Measurements on SrMgSn (Pnma) find a volume of 29.35 Å³/atom (diffraction). With DFT (r2SCAN), we obtain for orthorhombic SrMgSn (Pnma) a volume of 29.5 Å³/atom. Calculations on Zr2TiSi2 (P4/mbm) with DFT-PBEsol yield a density of states within about 0.4 eV of the Fermi level of 0.844 states/eV per atom. Calculations on tetragonal In2Ag12AlGa (I4/mmm) with rVV10 yield a volume of 18.6 Å³/atom. With hybrid DFT (HSE06), we obtain for a neutral missing scandium atom (14-fold site) in orthorhombic Sc3CoAg2 (Cmmm) (36-atom cell) a density of states within about 0.4 eV of the Fermi level of 0.545 states/eV per atom. Calculations on As substituting for O (3-fold site) in monoclinic HfO2 (P21/c) (1 in 16) with DFT-PBEsol yield a net spin moment of the cell of 1 μB and a largest spin moment on one atom of 0.376 μB. With sX-LDA, we obtain for monoclinic Pt2S3Se (P21/m) a computed band gap of 0.48 eV. Measurements on undoped Sr3Ti2O7 (layered perovskite, I4/mmm) find a band gap of 3.2 eV. Calculations on Mo substituting for Ti in Ruddlesden–Popper Sr3Ti2O7 (I4/mmm) (1 in 4) with DSH (remark: doubtful: the moment doesn't fit the electron count, so bands are partly filled on this k-mesh) yield a computed widest gap near the Fermi level of 2.299 eV, a computed gap between filled and empty levels of 0.000 eV, a net spin moment of the cell of 1.5 μB and a largest spin moment on one atom of 1.196 μB. With DFT-PBEsol, we obtain for Ir substituting for Co (next to 4 Al and 4 Hf) in HfCo3Al2 (P-3m1) (1 in 18) a density of states within about 0.4 eV of the Fermi level of 0.535 states/eV per atom, a spin polarisation near the Fermi level of 24.43 %, a net spin moment of the cell of 5.832 μB and a largest spin moment on one atom of 0.480 μB. With DFT (r2SCAN), we obtain for a substitutional barium impurity at the calcium site in orthorhombic Ca2Rh4InGa3 (C222) (1 in 6) a lattice constant a of 6.141 Å, a lattice constant b of 6.146 Å, a lattice constant c of 10.16 Å, a mean distance from the doped site to its 17 nearest neighbours of 3.383 Å and a change in volume per atom of 1.733 %. Calculations on a (100)-oriented perovskite gadolinium nickelate surface (Pnma) (5.5 Å film) with hybrid DFT (HSE06) yield a computed band gap of 1.61 eV. With vdW-DF2, we obtain for tetragonal CaSnSeS (I-4m2) a hole mass (harmonic mean over directions) of 0.077 m_e, a highest zone-centre vibration of the computed cell of 197.3 cm⁻¹ and an energy of mixing from CaSnS2 and CaSnSe2 in the P4/mmm structure of 9.600 meV/atom. Calculations on tetragonal TiMnRh2 (P4/mmm) with DFT-PBEsol yield a density of states within about 0.4 eV of the Fermi level of 0.512 states/eV per atom, a spin polarisation near the Fermi level of 4.83 % and a largest spin moment on one atom of 3.831 μB. Calculations on a substitutional magnesium impurity at the lithium site in monoclinic lithium azide (LiN3) (C2/m) (1 in 12) with DFT (LDA) yield a computed widest gap near the Fermi level of 3.308 eV and a computed gap between filled and empty levels of 0.000 eV. With DFT-PBEsol, we obtain for a neutral vanadium antisite on the antimony site in hexagonal Ti6VSb2 (P-62m) (27-atom cell, from the pure elements) a formation energy of 2.62 eV. With SevenNet-0 (machine-learned potential), we obtain for a (001)-oriented monoclinic RuNiGeSi surface (P21) (9.3 Å film) a surface energy of 1.07 J/m2. Calculations on a substitutional silver impurity at the zinc site in orthorhombic AuCu2Zn (Pmm2) (1 in 8) with DFT-PBEsol yield a substitution energy of 0.51 eV.